Computed values

| compound | symmetry | case | experiment | method | remark | result |
|---|---|---|---|---|---|---|
| In6Ga2Se5S3 | P3m1 | +3% uniaxial strain along [1-100], other dimensions held | - | PBE+D3(BJ) | doubtful: the gap is so narrow that the bands may be inverted | m$_{e}$* 0.07 m₀ |
| Bi$_{2}$Te$_{3}$ | - | 2D sheet | - | MS2 | - | ionization energy 5.48 eV |
| RbLiTa2O6 | P4/mmm | - | - | SevenNet-l3i5 (machine-learned potential) | - | Voigt–Reuss–Hill shear modulus 101.0 GPa; VRH Young's modulus 257.6 GPa; Poisson's ratio from the Hill-averaged bulk and shear moduli 0.275; polycrystalline P-wave velocity 6.793 km s⁻¹; transverse sound velocity v$_{t}$ of the polycrystalline aggregate 3.786 km s⁻¹; elastic Debye temperature θ$_{D}$ 534.3 K |
| rhombohedral CuNi | R$\bar{3}$m | on the lattice of PtCu | - | vdW-DF-cx | - | total magnetic moment per atom 0.06 Bohr magnetons per atom |
| HfZrNb2O8 | Pm | +1.5% uniaxial strain along [001] | - | PBEsol | - | total energy per atom referenced to zero strain 1.072 meV atom⁻¹; applied uniaxial stress (σ > 0 for tension) 2.459 GPa |
| monoclinic GeSi$_{2}$N$_{4}$ | Pm | +1.5% uniaxial strain along [010] | - | GFN1-xTB (tight binding) | - | theoretical lowest direct band-gap energy E$_{dir}$ 4.165 eV |
| cubic ZrO$_{2}$ | - | at 4 GPa | ZrO2 (Fm-3m) at ambient pressure: volume = 10.99 Å³/atom (diffraction) | PBE | - | V/N 11.0 Å³/atom |
| rhombohedral Sc$_{3}$GaO$_{6}$ | R3 | +1% biaxial strain in the (0001) plane | - | r2SCAN+rVV10 | - | orientationally averaged effective hole mass (harmonic average) 1.266 m₀ |
| Cd2ZnS2Se | Imm2 | -1.6% biaxial strain in the (010) plane | - | PBE | - | a 4.046 Å; lattice parameter b 4.206 Å; unit cell dimension c 17.44 Å; D$_{calc}$ 4.847 g/cm^3; ⟨d$_{NN}$⟩ 2.482 Å; min. Se–1NN distance 2.486 Å |
| orthorhombic ordered Hf$_{0.75}$Zr$_{0.25}$C | Cmmm | +1.5% uniaxial strain along [100] | - | PET-MAD-S 1.6 (machine-learned potential) | - | total energy per atom referenced to zero strain 3.350 meV atom⁻¹; applied uniaxial stress (σ > 0 for tension) 5.643 GPa |
| Na2O | Pn-3m | on the lattice of Ag2O | - | WC | - | m$_{e}$* 0.25 m₀ |
| orthorhombic ordered Ga$_{0.75}$Al$_{0.25}$N | Cmmm | on the lattice of Sc3AlN4 | Ga0.75Al0.25N (alloy, amorphous): optical gap = 4.1 eV (film, from transmission cutoff near 300 nm, UV-visible transmission) | PBE | - | theoretical VBM–CBM gap 0.00 eV |
| monoclinic NiZrHf$_{2}$Si$_{4}$ | Pm | - | - | r²SCAN | - | a 5.107 Å; lattice parameter b 3.753 Å; unit cell dimension c 6.891 Å; D$_{calc}$ 7.906 g/cm^3; ⟨d$_{NN}$⟩ 2.475 Å; β (conventional cell) 100.0 degrees |
| tetragonal GaTlSe$_{2}$ | I4/mcm | - | - | PBEsol | - | E$_{form}$ -0.53 eV/atom |
| ZnCl$_{2}$ | - | 2D sheet | - | SCAN | - | E$_{vac}$ − E$_{CBM}$ 2.85 eV |
| rhombohedral InBi$_{2}$SbS$_{6}$ | R3m | - | - | r2SCAN+rVV10 | - | orientationally averaged effective hole mass (harmonic average) 0.575 m₀ |
| Ta2CrC3 | Immm | +2% biaxial strain in the (001) plane | - | PBEsol | - | electronic DOS in a window of about ±0.2 eV centered on the Fermi energy 0.368 states/eV per atom; degree of spin polarisation around E$_{F}$ 14.43 %; highest spin moment of any atom 2.075 μ_B; total energy per atom referenced to zero strain 15.42 meV atom⁻¹; mean in-plane normal stress in the tension-positive convention 11.75 GPa |
| orthorhombic CoFe$_{5}$B$_{6}$ | Amm2 | - | - | WC | doubtful: it includes the strain energy of another functional's geometry | E$_{form}$ -0.44 eV/atom |
| TiTaWSi6 | P2 | - | - | PET-OMat-S (machine-learned potential) | - | V/N 14.1 Å³/atom |
| hexagonal SnO$_{2}$ | P6$_{3}$mc | +4.5% biaxial strain in the (0001) plane | - | CHGNet 0.3.0+D3(BJ) (machine-learned potential) | - | total energy per atom referenced to zero strain 40.85 meV atom⁻¹; mean in-plane normal stress in the tension-positive convention 10.70 GPa |
| trigonal Al$_{3}$SbPAs | P3m1 | - | - | PET-OMAD-S+D3(BJ) (machine-learned potential) | - | bulk modulus B 69 GPa |
| Ba2WO5 | Pnma | on the lattice of Sr2WO5 | unstrained Ba2WO5 (Pnma): band gap = 3.9 eV (powder, UV-vis diffuse reflectance) | HSE06@PBE | - | theoretical lowest direct band-gap energy E$_{dir}$ 4.627 eV |
| tetragonal TaYO$_{4}$ | P$\bar{4}$m2 | - | - | mBJ | doubtful | m$_{e}$* 1.09 m₀ |
| Cd2SSe | P4/mmm | - | - | LDA | - | D$_{calc}$ 6.797 g/cm^3; ⟨d$_{NN}$⟩ 2.736 Å; a 3.869 Å; unit cell dimension c 5.482 Å; avg. NN distance at the Cd site (6 neighbors) 2.737 Å |